BSb (space group F-43m)
functional: optB88-vdW
E<sub>f</sub>: 0.36 eV atom⁻¹

Mn<sub>3</sub>B<sub>4</sub> (manganese boride) (space group #71)
functional: MS2
mean atomic volume: 8.0 Å³ per atom
measured: volume = 8.24 Å³/atom (diffraction)

EuB<sub>6</sub> (europium hexaboride) (space group #221)
functional: vdW-DF-cx
bulk modulus: 156 GPa
measured: bulk modulus = 167 GPa (single crystal, 200 K, ultrasonic)

gamma-copper(I) bromide (space group #216)
functional: B3LYP
theoretical E<sub>gap</sub>: 2.35 eV
measured: band gap = 3.08 eV (direct)

Cd<sub>4</sub>P<sub>2</sub>I<sub>3</sub> (space group #61)
functional: rev-vdW-DF2
lattice parameter along the a axis: 12.650 Å
length of lattice vector b: 12.989 Å
c: 12.745 Å
measured: a = 12.654, b = 12.89, c = 12.725 Å (diffraction, on the paper's own axes)

ZrSiO4 (space group I41/amd)
functional: r2SCAN
energy required to separate the solid into free neutral atoms: 7.02 eV atom⁻¹

matlockite-type lanthanum oxychloride
functional: PBEsol
E<sub>f</sub>: -3.25 eV atom⁻¹
measured: formation enthalpy = -1018.8 kJ/mol (tetragonal, 298 K)

CaWO4 (space group I41/a)
functional: HSE06+D3
remark: the highest of several in any direction
long-wavelength LO phonon frequency ω<sub>LO</sub>: 931 cm-1

A15 V3Ge (space group Pm-3n)
functional: PBE+D3
bulk modulus: 202 GPa
measured: bulk modulus = 173 GPa (4.2 K)

Rh-V-Sn compound Rh<sub>2</sub>VSn (space group #139)
functional: LDA
net magnetization: 0.27 Bohr magnetons per atom

BaSnS<sub>2</sub> (barium tin sulfide) (space group #14)
functional: r2SCAN
theoretical min. direct gap: 2.01 eV
measured: band gap = 2.4 eV (monoclinic)

B11 ZrAg (space group P4/nmm)
functional: rev-vdW-DF2
lattice parameter along the a axis: 3.473 Å
c: 6.574 Å
measured: a = 3.471, c = 6.603 Å (B11)

LBO (LiB3O5) (space group Pna21)
functional: B3LYP
mean atomic volume: 9.1 Å³ per atom
measured: volume = 8.98 Å³/atom (123 K, diffraction)

Ru2TiSi (space group Fm-3m)
functional: r2SCAN
energy required to separate the solid into free neutral atoms: 6.45 eV atom⁻¹

tetragonal barium molybdate
functional: BLYP
mean atomic volume: 17.9 Å³ per atom
measured: volume = 16.67 Å³/atom (298 K, diffraction)

Bi7O5F11 (space group C2)
functional: rVV10
lattice parameter along the a axis: 13.587 Å
length of lattice vector b: 5.595 Å
c: 9.303 Å
interaxial angle β: 95.98 deg
measured: a = 13.524, b = 5.529, c = 9.189 Å (293 K, powder X-ray diffraction, on the paper's own axes)

double perovskite AgTlCs2Br6
functional: r2SCANh
lattice parameter along the a axis: 11.133 Å
measured: a = 11.08 Å

cerussite (lead carbonate)
functional: r2SCAN
E<sub>f</sub>: -1.49 eV atom⁻¹
measured: formation enthalpy = -699.6 kJ/mol (orthorhombic, 298 K)

FeI2 (space group P-3m1)
functional: r2SCAN+U+rVV10, corrected for spin-orbit coupling
E<sub>f</sub>: -0.41 eV atom⁻¹
measured: formation enthalpy = -27 kcal/mol (298 K)

L21 Ni<sub>2</sub>TiIn
functional: vdW-DF2
mean atomic volume: 15.4 Å³ per atom

CsTi3Bi5 (space group P6/mmm)
functional: rev-vdW-DF2
lattice parameter along the a axis: 5.789 Å
c: 9.424 Å

Na<sub>3</sub>Li(SO<sub>4</sub>)<sub>2</sub>·6H<sub>2</sub>O (space group #161)
functional: PBE+D3
bulk modulus: 34 GPa

BiTeCl (bismuth tellurochloride) (space group #186)
functional: r2SCAN0
lattice parameter along the a axis: 4.270 Å
c: 13.072 Å
measured: a = 4.245, c = 12.399 Å (hexagonal layered low-pressure phase, single crystal, single-crystal XRD)

YbAs (space group Fm-3m)
functional: SCAN
C<sub>33</sub>: 162 GPa
C<sub>44</sub>: 20.1 GPa
C<sub>66</sub>: 20.1 GPa
measured: C44 = 47 GPa (NaCl structure, single crystal, Brillouin scattering)

zircon-type LuPO4 (space group I41/amd)
functional: BEEF-vdW
C<sub>33</sub>: 352 GPa
C<sub>44</sub>: 76.0 GPa
C<sub>66</sub>: 21.9 GPa
measured: C33 = 382 GPa (Brillouin scattering), C44 = 84.6 GPa (Brillouin scattering), C66 = 21.7 GPa (Brillouin scattering)

rock-salt silver bromide (space group #225)
functional: revPBE
remark: of the electrons alone, at long wavelengths
RI: 2.35
double refraction: 0.000
measured: refractive index = 2.166 (high-frequency electronic limit, n infinity)

Mn<sub>2</sub>ZnAs<sub>2</sub> (manganese zinc arsenide) (space group #164), at the r2SCAN geometry
functional: G₀W₀@r2SCAN+U
theoretical E<sub>gap</sub>: 1.07 eV

Ce-Sn compound CeSn<sub>3</sub> (space group #221)
functional: vdW-DF2
C<sub>33</sub>: 57.0 GPa
C<sub>44</sub>: 21.3 GPa
C<sub>66</sub>: 21.3 GPa

fcc rhodium metal
functional: vdW-DF2
lattice parameter along the a axis: 3.947 Å
measured: a = 3.804 Å (fcc, 298 K)

monoclinic K3SmAs2S8 (space group C2/c)
functional: r2SCAN
mean atomic volume: 28.1 Å³ per atom
measured: volume = 27.49 Å³/atom (220 K, diffraction)

BaZnF<sub>4</sub> (barium zinc fluoride) (space group #36)
functional: revTPSS
C<sub>33</sub>: 74.9 GPa
C<sub>44</sub>: 17.8 GPa
C<sub>66</sub>: 27.2 GPa

Cu2CoSnS4 (space group I-42m)
functional: PBE
lattice parameter along the a axis: 5.414 Å
c: 10.729 Å
measured: a = 5.399 Å (tetragonal)